First-principles data

r²SCAN gives NdEuNi4 (F-43m) a shear modulus of 38 GPa and a Young's modulus of 102 GPa.
r²SCAN gives C<sub>9</sub>U<sub>4</sub>Zr<sub>5</sub> (I4/mmm) a volume of 14 Å³/atom.
r²SCAN predicts that the (201) face of C<sub>4</sub>Hf<sub>3</sub>U (Cmmm) has an adsorption energy of whole NH3 in r2SCAN of -0.87 eV.
r²SCAN+rVV10 predicts that the (-111) face of CS<sub>6</sub>SiTl<sub>4</sub> (P-1) has a surface energy of 0.3 J/m2.
r²SCAN predicts that Ba<sub>4</sub>GeMn<sub>8</sub>O<sub>27</sub>Sr<sub>5</sub> (R-3m) has a density of 5.59 g/cm³, an energy above competing phases of 52 meV/atom and a cohesive energy of 5.31 eV/atom.
r²SCAN predicts that O<sub>12</sub>Ru<sub>3</sub>Sr<sub>2</sub> (C2/c) has a volume of 16 Å³/atom.
r²SCAN+U gives copper(II) aluminate (CuAl<sub>2</sub>O<sub>4</sub>) (P4<sub>1</sub>22) a theoretical least direct gap of 2.17 eV.
the study of a defect (r²SCAN+rVV10, against HSE06's band edges) predicts that a H<sub>i</sub> center in CaSSeSn (R3m) has a defect's formation energy in mid-gap, under the growth that favours it of 1.38 eV.
r²SCAN predicts that half-Heusler AsIrTi has a net moment of 0.0 μB/atom.
HSE predicts that AgBr<sub>24</sub>Cl<sub>12</sub>Sr<sub>12</sub>Tl<sub>11</sub> (Imm2) has a theoretical band gap of 4.6 eV.
Experimentally, MnO2 (P42/mnm) has a band gap of 0.26 eV (powder). HSE predicts that ramsdellite manganese(IV) oxide has a theoretical band gap of 3.1 eV.
GGA-PBEsol gives monoclinic BiO<sub>3</sub>Sr a theoretical least direct gap of 1.10 eV.
HSE predicts that AcMg<sub>3</sub>Sb<sub>3</sub> (R-3) has a theoretical least direct gap of 1.88 eV and a theoretical band gap with spin-orbit coupling of 1.15 eV.
r²SCAN gives CuGeS<sub>7</sub>Sc<sub>3</sub> (R-3) a density of 3.25 g/cm³ and a cohesive energy of 4.80 eV/atom.
r²SCAN gives the (10-1) face of Ca<sub>3</sub>N<sub>6</sub>Si<sub>2</sub>Sr<sub>2</sub> (C2/m) a surface energy of 1.0 J/m2.
HSE gives MgCd3O4 (Cmmm) a theoretical least direct gap of 1.33 eV and a theoretical band gap with spin-orbit coupling of 1.32 eV.
r²SCAN gives the (130) face of Nb<sub>2</sub>S<sub>4</sub>V (Pnnm) a surface energy of 1.2 J/m2.
r²SCAN gives IMn<sub>2</sub>Pd<sub>7</sub> (I4/mmm) an energy of formation of -0.3 eV/atom.
HSEsol predicts that BeMg<sub>31</sub>SSe<sub>31</sub> (Cm) has a theoretical band gap of 3.6 eV.
r²SCAN gives CsBa2Nb3O10 (P4/mmm) a shear modulus of 51 GPa and a Young's modulus of 129 GPa.
r²SCAN+rVV10 predicts that 2H-tungsten(IV) selenide (P6<sub>3</sub>/mmc) has a net moment of 0.0 μB/atom.
r²SCAN predicts that a neutral N vacancy in Mo6Ni3GaN2 (P21) (N-rich) has a defect formation energy of 1.9 eV.
r²SCAN+U predicts that AuCa<sub>2</sub>Cu<sub>6</sub>O<sub>24</sub>Pt<sub>7</sub> (P-1) (remark: the magnetic order is undecided) has a lead of parallel spins over the best other order of -7 meV per magnetic atom.
r²SCAN+rVV10 predicts that Sc<sub>2</sub>Th<sub>2</sub>Y<sub>5</sub> (Cmcm) has a volume of 31 Å³/atom.